Simulation summary

Crystal; Symmetry; System; Theory; Volume per atom [Å3/atom]; experiment
monoclinic Rh2NiCu; Cm; uniaxially strained by -0.75% along [100]; PET-OMat-S (machine-learned potential); 13; -
orthorhombic LaScO3; Pnma; +1.5% uniaxial strain along [001]; PET-OMat-S (machine-learned potential); 14; unstrained LaScO3 (Pnma): volume = 13.31 Å³/atom (diffraction)
L11 CoPt; -; -; MACE-MPA-0 (machine-learned potential); 14; CoPt (P4/mmm): volume = 13.34 Å³/atom (diffraction)
tetragonal MgCoO2; P4/mmm; -; DFT (PBEsol); 10; -
6H-GeC; P6_3mc; initial space group P63mc, form 2; SevenNet-0 (machine-learned potential); 12; -
rhombohedral MgPbSSe; R3m; -; AM05; 23; -
hexagonal MoSTe; P6_3mc; -; PBE+D3(BJ); 20; -
Sr3VSbBi2; Cmce; -; DFT (PBE); 36; -
rhombohedral ordered CdS0.5Te0.5; R-3m; -; DFT (PBE); 24; -
vacancy-ordered double perovskite Cs2PdBr6; Fm-3m; -; DFT-LDA; 30; -
rhombohedral HfSiCSn; R3m; -; r2SCAN+rVV10; 17; -
La3Si2; P4/mbm; -1.6% biaxial strain in the (001) plane; r2SCAN meta-GGA; 28; -
PtGa; P213; -; LAK; 15; -
ZrRuC; P-62m; -1.2% biaxial strain in the (11-20) plane; DFT (PBE); 13; -
monoclinic Ge2BiSbTe5; Cm; -; DFT (PBEsol); 31; -
orthorhombic NbW2Si6; C222; -; r2SCAN meta-GGA; 14; -